First-principles data

r2SCAN meta-GGA predicts that RbSbS3 (P2_1) has a formation energy from the elements of -0.66 eV/atom.
r2SCAN meta-GGA predicts that SnRh7 (Fm-3m) has a formation energy from the elements of -0.14 eV/atom.
r2SCAN meta-GGA predicts that Co2EuP2 (I4/mmm) has a formation energy from the elements of -0.91 eV/atom.
r2SCAN+rVV10 predicts that Ag3Cs3Sb2 (R-3m) has a formation energy from the elements of -0.42 eV/atom.
r2SCAN meta-GGA gives GaAs3O9 (P2_1/c) a formation energy from the elements of -1.38 eV/atom.
r2SCAN meta-GGA gives ScZrRhAg (P4/nmm) a formation energy from the elements of -0.50 eV/atom.
r2SCAN+rVV10 predicts that NbReO6 (P21) has a formation energy from the elements of -2.13 eV/atom.
r2SCAN meta-GGA predicts that Co2Ge (Pnma) has a formation energy from the elements of 0.01 eV/atom.
r2SCAN+rVV10 predicts that Ga2SbAs (Pmc21) has a formation energy from the elements of -0.29 eV/atom.
HSE06+D3 predicts that W2TlCs3S8 (Pc) has a formation energy from the elements of -0.94 eV/atom.
r2SCAN meta-GGA gives Pa2BiK3O9 (Cmmm) a formation energy from the elements of -2.69 eV/atom.
r2SCAN meta-GGA gives PdZrP2 (P4/nmm) a formation energy from the elements of -0.89 eV/atom.
MS2 predicts that Be2CuPt (Fm-3m) has a formation energy from the elements of -0.47 eV/atom.
HSE06 hybrid DFT predicts that FeAsO4 (P3_121) has a formation energy from the elements of -1.48 eV/atom. As measured, FeAsO4 (P21/c) has a formation enthalpy of -899 kJ/mol (298.15 K, calorimetry).
r2SCAN meta-GGA gives HgPd9Na2 (P4/mmm) a formation energy from the elements of -0.05 eV/atom.
HSE06 hybrid DFT gives GaCrO3 (C2/m) a formation energy from the elements of -2.17 eV/atom.
r2SCAN meta-GGA predicts that Pd3Ni3Ti2 (P6_3/mmc) has a formation energy from the elements of -0.49 eV/atom.
r2SCAN meta-GGA gives AlLa4N3 (P4/nmm) a formation energy from the elements of -1.25 eV/atom.
r2SCAN+rVV10 gives Nb2Tl3Se4 (R-3m) a formation energy from the elements of -0.73 eV/atom.
DFT (PBEsol) gives Ag2Ti4O9 (P-3c1) a formation energy from the elements of -2.45 eV/atom.
r2SCAN meta-GGA gives NiCo5GeSi (Pmmn) a formation energy from the elements of -0.13 eV/atom.
revTPSS predicts that AlB2-type MgB2 has a formation energy from the elements of -0.15 eV/atom. In experiments on it, the formation enthalpy is -55.66 kJ/mol (calorimetry).
r2SCAN+rVV10 gives CdHfN2 (R-3m) a formation energy from the elements of -1.04 eV/atom.
r2SCAN+rVV10 gives In12Rh4H (Cmmm) (NM calculation) a formation energy from the elements of -0.29 eV/atom.